Computed values

crystal	space group	expt.	functional	calculated lowest direct bandgap including spin-orbit interaction [eV]
ThOSe	P4/nmm, no. 129	band gap = 1.65 eV (single crystal, single-crystal optical absorption)	r²SCAN	1.03